Calculated properties

r2SCAN+rVV10 predicts that rhombohedral Si2C3 in R3m, no. 160 (at a pressure of 3 GPa) has a lattice constant a of 2.780 Å, a lattice constant c of 41.66 Å, a density of 3.294 g/cm³, a mean distance to the nearest neighbour of 1.733 Å, a shortest distance from Si to its first shell of neighbours of 1.766 Å and a longest distance from Si to its first shell of neighbours of 2.369 Å.
PBE+D3(BJ) gives 1T-tantalum diselenide in P-3m1, no. 164 (under biaxial strain of -2.25% in the (0001) plane) a lattice constant a of 3.361 Å, a lattice constant c of 6.218 Å, a density of 9.252 g/cm³, a mean distance to the nearest neighbour of 2.583 Å, a shortest distance from Se to its first shell of neighbours of 2.583 Å and a longest distance from Se to its first shell of neighbours of 2.583 Å. Experimentally, unstrained TaSe2 (1T, P-3m1) has a density of 8.569 g/cm³. Experimentally, unstrained TaSe2 (P-3m1) has a = 3.47, c = 6.256 Å (3 K, neutron powder diffraction).
PBE predicts that tetragonal GeZn2PSb in P4mm, no. 99 (at a pressure of 1.5 GPa) has a lattice constant a of 3.928 Å, a lattice constant c of 7.072 Å, a density of 5.420 g/cm³, a mean distance to the nearest neighbour of 2.671 Å, a shortest distance from Zn to its first shell of neighbours of 2.603 Å and a longest distance from Zn to its first shell of neighbours of 2.984 Å.
PBEsol gives rhombohedral GeSb2SeTe3 in R3m, no. 160 a lattice constant a of 4.182 Å, a lattice constant c of 38.42 Å, a density of 6.660 g/cm³, a mean distance to the nearest neighbour of 2.918 Å, a shortest distance from Sb to its first shell of neighbours of 2.837 Å and a longest distance from Sb to its first shell of neighbours of 3.115 Å.
PBEsol gives WN in P63mc (-2.4% biaxial strain in the (0001) plane) a lattice constant a of 2.820 Å, a lattice constant c of 6.524 Å, a density of 14.62 g/cm³, a mean distance to the nearest neighbour of 2.003 Å, a shortest distance from W to its first shell of neighbours of 2.003 Å and a longest distance from W to its first shell of neighbours of 2.058 Å. As measured, unstrained WN (phase not stated) has a density of 15.94 g/cm³.
r²SCAN predicts that tetragonal MgGaAlSe4 in I-4, no. 82 (at a pressure of 1 GPa) has a lattice constant a of 5.714 Å, a lattice constant c of 10.71 Å, a density of 4.148 g/cm³, a mean distance to the nearest neighbour of 2.419 Å, a shortest distance from Ga to its first shell of neighbours of 2.411 Å and a longest distance from Ga to its first shell of neighbours of 2.411 Å.
PBE gives H-phase Ti2AlC (at a pressure of 6 GPa) a lattice constant a of 3.027 Å, a lattice constant c of 13.54 Å, a density of 4.163 g/cm³, a mean distance to the nearest neighbour of 2.277 Å, a shortest distance from Al to its first shell of neighbours of 2.841 Å and a longest distance from Al to its first shell of neighbours of 3.027 Å. Experiment gives Ti2AlC (211 MAX phase, P63/mmc) at ambient pressure a density of 4.1 g/cm³. Experiment gives Ti2AlC (P63/mmc) at ambient pressure a = 3.063, c = 13.645 Å (powder, X-ray diffraction).
PBE gives monoclinic SnPS3 in P21/c, no. 14 a lattice constant a of 6.626 Å, a lattice constant b of 7.702 Å, a lattice constant c of 11.44 Å, a density of 3.365 g/cm³, a mean distance to the nearest neighbour of 2.186 Å and a β of the conventional cell of 123.8 °. Experiment gives SnPS3 (monoclinic, first modification) a density of 3.55 g/cm³ (X-ray density).
PBEsol predicts that monoclinic Cd3Zn3SeTe5 in Cm, no. 8 has a lattice constant a of 22.87 Å, a lattice constant b of 4.386 Å, a lattice constant c of 7.612 Å, a density of 5.766 g/cm³, a mean distance to the nearest neighbour of 2.632 Å and a β of the conventional cell of 109.4 °.
PBE gives TiWO5 in Pmn21 (+0.75% biaxial strain in the (100) plane) a lattice constant a of 3.797 Å, a lattice constant b of 3.948 Å, a lattice constant c of 12.79 Å, a density of 5.400 g/cm³, a mean distance to the nearest neighbour of 1.815 Å and a shortest distance from W to its first shell of neighbours of 1.772 Å.
PBE+D3(BJ) gives trigonal HfSnS4 in P-3m1, no. 164 (under biaxial strain of -0.8% in the (0001) plane) a lattice constant a of 3.602 Å, a lattice constant c of 11.62 Å, a density of 5.407 g/cm³, a mean distance to the nearest neighbour of 2.551 Å, a shortest distance from Hf to its first shell of neighbours of 2.537 Å and a longest distance from Hf to its first shell of neighbours of 2.537 Å.
PBEsol gives TiSiN2O in Cc (+1% uniaxial strain along [001]) a lattice constant a of 9.525 Å, a lattice constant b of 5.785 Å, a lattice constant c of 5.137 Å, a density of 2.816 g/cm³, a mean distance to the nearest neighbour of 1.710 Å and a shortest distance from Ti to its first shell of neighbours of 1.808 Å.
LDA predicts that rhombohedral InGa3O6 in R3, no. 146 (under biaxial strain of +3% in the (0001) plane) has a lattice constant a of 5.243 Å, a lattice constant c of 13.23 Å, a density of 6.645 g/cm³, a mean distance to the nearest neighbour of 1.970 Å, a shortest distance from O to its first shell of neighbours of 1.944 Å and a longest distance from O to its first shell of neighbours of 2.271 Å.
r2SCAN+D3(BJ) predicts that orthorhombic boron thiophosphate in I222, no. 23 (under biaxial strain of +3.6% in the (001) plane) has a lattice constant a of 5.421 Å, a lattice constant b of 5.801 Å, a lattice constant c of 8.495 Å, a density of 2.114 g/cm³, a mean distance to the nearest neighbour of 1.967 Å and a shortest distance from P to its first shell of neighbours of 2.057 Å. In experiments on BPS4 (I222), a = 5.25, b = 5.6, c = 9.04 Å (diffraction, on the paper's own axes). In experiments on unstrained BPS4 (α, orthorhombic, I222), the density is 2.12 g/cm³ (calculated from measured lattice parameters, X-ray).
PBE predicts that tetragonal NiCu2O4 in I41/a, no. 88 has a lattice constant a of 5.222 Å, a lattice constant c of 10.26 Å, a density of 5.930 g/cm³ and a mean distance to the nearest neighbour of 1.875 Å.
PBEsol predicts that Mg2GeSiO6 in R3 (-1% biaxial strain in the (0001) plane) has a lattice constant a of 4.813 Å, a lattice constant c of 13.73 Å, a density of 4.437 g/cm³, a mean distance to the nearest neighbour of 1.844 Å, a shortest distance from Si to its first shell of neighbours of 1.768 Å and a longest distance from Si to its first shell of neighbours of 1.837 Å.
PBE+D3(BJ) gives trigonal TiSn2S5Se in P3m1, no. 156 a lattice constant a of 3.598 Å, a lattice constant c of 17.29 Å, a density of 4.493 g/cm³, a mean distance to the nearest neighbour of 2.538 Å, a shortest distance from Ti to its first shell of neighbours of 2.435 Å and a longest distance from Ti to its first shell of neighbours of 2.597 Å.
PBEsol gives Pb2ZrSnO6 in Fm-3m (at 7.5 GPa) a lattice constant a of 8.085 Å, a density of 9.052 g/cm³, a mean distance to the nearest neighbour of 2.182 Å, a shortest distance from Sn to its first shell of neighbours of 2.010 Å, a longest distance from Sn to its first shell of neighbours of 2.010 Å and a change in volume of -3.973 %.
r²SCAN gives rhombohedral Mg3GaAlO6 in R3m, no. 160 (+1% [0001] uniaxial strain) a lattice constant a of 3.171 Å, a lattice constant c of 41.11 Å, a density of 3.697 g/cm³, a mean distance to the nearest neighbour of 1.938 Å, a shortest distance from Al to its first shell of neighbours of 2.046 Å and a longest distance from Al to its first shell of neighbours of 2.047 Å.
r²SCAN gives orthorhombic Li7Sn2 in Cmmm, no. 65 (+1.5% [010] uniaxial strain) a lattice constant a of 9.714 Å, a lattice constant b of 13.97 Å, a lattice constant c of 4.707 Å, a density of 2.974 g/cm³, a mean distance to the nearest neighbour of 2.743 Å and a shortest distance from Sn to its first shell of neighbours of 2.824 Å. As measured, Li7Sn2 (Cmmm) has a = 9.8, b = 13.8, c = 4.75 Å (diffraction, on the paper's own axes). As measured, unstrained Li7Sn2 (orthorhombic, Cmmm) has a density of 2.96 g/cm³ (from lattice constants).
PBEsol predicts that monoclinic In4GaAlP6 in Cm, no. 8 (-3% [100] uniaxial strain) has a lattice constant a of 17.16 Å, a lattice constant b of 4.094 Å, a lattice constant c of 8.179 Å, a density of 4.406 g/cm³, a mean distance to the nearest neighbour of 2.450 Å and a shortest distance from P to its first shell of neighbours of 2.383 Å.
PBE gives monoclinic RuCoIr2Si8 in P2/m, no. 10 a lattice constant a of 6.979 Å, a lattice constant b of 3.884 Å, a lattice constant c of 7.016 Å, a density of 7.184 g/cm³, a mean distance to the nearest neighbour of 2.369 Å and a β of the conventional cell of 110.8 °.
PBE predicts that HfZrN2 in C2/m (+2% uniaxial strain along [100]) has a lattice constant a of 10.92 Å, a lattice constant b of 3.206 Å, a lattice constant c of 11.15 Å, a density of 10.30 g/cm³, a mean distance to the nearest neighbour of 2.266 Å and a shortest distance from N to its first shell of neighbours of 2.253 Å.
PBEsol gives Cu2InGaTe4 in I-4 (+1.5% uniaxial strain along [001]) a lattice constant a of 6.044 Å, a lattice constant c of 12.36 Å, a density of 6.047 g/cm³, a mean distance to the nearest neighbour of 2.594 Å, a shortest distance from Te to its first shell of neighbours of 2.547 Å and a longest distance from Te to its first shell of neighbours of 2.799 Å.